At the PBE level, PtNi3Si4 (space group Pm) shows a lattice parameter along the a axis of 5.286 Å, a cell parameter along the b axis of 3.425 Å, a c of 5.762 Å, a ρ_calc of 7.697 g/cc, an average nearest-neighbor distance of 2.322 Å and a β angle of the conventional unit cell of 90.21 °. According to SevenNet-0 (machine-learned potential), orthorhombic Li₂AgF₆ (space group Cmmm) has an energy relative to the P42/mnm ordering of 53.14 meV atom⁻¹. At the PBEsol level, rhombohedral GeSi₅N₈ (space group R3̄m) (+1.5% equibiaxial strain in (0001)) shows a lattice parameter along the a axis of 5.611 Å, a c of 13.55 Å, a ρ_calc of 4.382 g/cc, an average nearest-neighbor distance of 1.835 Å, a shortest Si–X distance (X in the first shell) of 1.800 Å and a largest Si–ligand distance in the first coordination shell of 1.927 Å. According to PBE, monoclinic Li₃Mn₁₄Ag (space group Cm) has a lattice parameter along the a axis of 11.65 Å, a cell parameter along the b axis of 8.692 Å, a c of 4.569 Å and a β angle of the conventional unit cell of 98.30 °. According to PET-MAD-S 1.6 (machine-learned potential), ScIn4AlN6 (space group Cm) has a volume of 14 Å^3/atom. At the PBE level, half-Heusler ZrCoAs shows a second-order elastic constant C44 of 76.47 GPa, a polycrystalline Poisson's ratio ν (Hill average) of 0.273, a longitudinal acoustic velocity (polycrystalline average) of 5.882 km s⁻¹, an isotropic aggregate VS of 3.287 km s⁻¹ and a Debye temperature from elastic wave velocities of 427.1 K. At the LDA level, monoclinic GaAl₃N₄ (space group Pm) shows a direction-averaged hole mass mh (harmonic mean) of 0.652 m_0. According to r²SCAN, trigonal CdZn₂S₃ (space group P3m1) (-3.6% [11̄00] uniaxial strain) has an electron band mass of 0.19 m_0. At the Stillinger-Weber (force field) level, wurtzite CdTe (space group P6₃mc) shows a volume of 34 Å^3/atom. Experimentally, CdTe (F-43m) has a volume of 34.01 Å³/atom (diffraction). At the LAK level, ScBi2BO6 (space group R3) shows a calculated Eg of 3.4 eV. At the PBEsol level, a two-dimensional (2D) nanosheet of WMoSe₄ (uniaxially strained in-plane by -0.75%, normal to a shortest lattice vector) shows a valence band maximum below the vacuum level of 5.2 eV. At the r²SCAN level, KFeVO4 (space group Cmcm) shows a maximum local spin moment of 3.620 μB. According to PBEsol, cubic Cd₃GaN (space group Pm3̄m) has a density of electronic states g(E) within roughly 0.2 eV on either side of the Fermi level of 0.596 states/eV per atom, a Voigt–Reuss–Hill shear modulus of 12.98 GPa, an isotropic Young's modulus in the Voigt–Reuss–Hill (VRH) scheme of 36.79 GPa, a second-order elastic constant C11 of 93.65 GPa, a second-order elastic constant C12 of 64.15 GPa and a second-order elastic constant C44 of 11.92 GPa. According to HSE06@PBE, a two-dimensional (2D) nanosheet of MoSSe (+3% in-plane biaxial strain) has a calculated Eg of 1.5 eV. According to HSE06, trigonal SbB₂As₃ (space group P3̄m1) has a calculated Eg of 0.0 eV. At the SevenNet-0 (machine-learned potential) level, orthorhombic InCuO (space group Pma2) (pressurized to 2 GPa) shows a volume of 16 Å^3/atom.